Computed values

LiCdAs (P63mc) | r2SCAN meta-GGA | ΔEf -0.54 eV per atom
GaSbNAs (Pmn21, no. 31) | OFR2 | ΔEf 0.14 eV per atom
CsH2I (Pmmn, no. 59) | rVV10 | ΔEf -0.92 eV per atom
Ba4MgSe5 (R-3m) | r2SCAN meta-GGA | ΔEf -2.13 eV per atom
GaYH6 (R-3m, no. 166) | HSE06 hybrid DFT | ΔEf -0.02 eV per atom
LiS8 (C2, no. 5) | AM05 | ΔEf -0.04 eV per atom
SnNiTe2 (R-3m, no. 166) | mBEEF (remark: doubtful: it includes the strain energy of another functional's geometry) | ΔEf -0.11 eV per atom
TiNiPtAl (F-43m) | r2SCAN-L | ΔEf -0.78 eV per atom
Al4N2PAs (R3m, no. 160) | PBEsol+D3(BJ) (remark: doubtful: it includes the strain energy of another functional's geometry) | ΔEf -0.61 eV per atom
ordered La3N2Te0.5S0.5 (C2/m, no. 12) | DFT (PBEsol) | ΔEf -1.53 eV per atom
Sn3Mo2Sb (Fmm2, no. 42) | PET-OMat-S (machine-learned potential) | ΔEf 0.02 eV per atom
cristobalite-type PNO (I212121, no. 24) | DFT-LDA (remark: doubtful: it includes the strain energy of another functional's geometry) | ΔEf -1.41 eV per atom; vs experiment: PNO (alloy, I-42d): formation enthalpy -371.7 kJ/mol, or -1.284 eV/atom (298 K, high-temperature solution calorimetry in sodium molybdate melt)
Y3RuNi2 (P4/mmm) | optPBE-vdW | ΔEf -0.45 eV per atom
ordered Sn0.5Ge0.5Pb3 (P3m1, no. 156) | r2SCAN meta-GGA | ΔEf 0.22 eV per atom
GaAuSSe (I212121, no. 24) | DFT-LDA | ΔEf -0.36 eV per atom
TiSiO4 (Cmmm) | RPA@r2SCAN | ΔEf -2.99 eV per atom
Bi2O2S (P-3m1, no. 164) | WC (remark: doubtful: it includes the strain energy of another functional's geometry) | ΔEf -0.99 eV per atom
Al2ZnNi5 (Cmmm, no. 65) | rMS-RPBEl (remark: doubtful: it includes the strain energy of another functional's geometry) | ΔEf -0.48 eV per atom
SnTi2O6 (Ima2, no. 46) | DFT (PBEsol) | ΔEf -2.44 eV per atom
YScRuAg (P4mm) | HSE06 hybrid DFT | ΔEf -0.54 eV per atom
CaLa2SnO6 (R3) | DFT-LDA | ΔEf -3.07 eV per atom
ordered CdGe0.5Si0.5P2 (I-4, no. 82) | WC | ΔEf -0.15 eV per atom
MgYAl4 (P-3m1) | SCAN | ΔEf -0.29 eV per atom
GaZrSc2C (P4/mmm, no. 123) | r2SCAN+D3(BJ)-ATM | ΔEf -0.79 eV per atom
ordered Sr2MgSb0.5As1.5 (Cm, no. 8) | r2SCAN meta-GGA | ΔEf -1.24 eV per atom
RhAgK2H6 (P-3m1, no. 164) | WC | ΔEf -0.34 eV per atom
Pb2ZnSnSe4 (P2/m) | DFT (PBEsol) | ΔEf -0.43 eV per atom
Rb2CN2 (C2/m, no. 12) | DFT (PBEsol) | ΔEf -0.50 eV per atom
Ti2Te (P63/mmc) | HSE06 hybrid DFT | ΔEf -0.36 eV per atom
TlMgSbCl6 (P312, no. 149) | HSE06 hybrid DFT | ΔEf -1.32 eV per atom
Ni3MgB (Pm-3m, no. 221) | LAK | ΔEf -0.15 eV per atom
AgPdSn (Amm2) | r2SCAN+D3(BJ) (remark: doubtful: it includes the strain energy of another functional's geometry) | ΔEf -0.20 eV per atom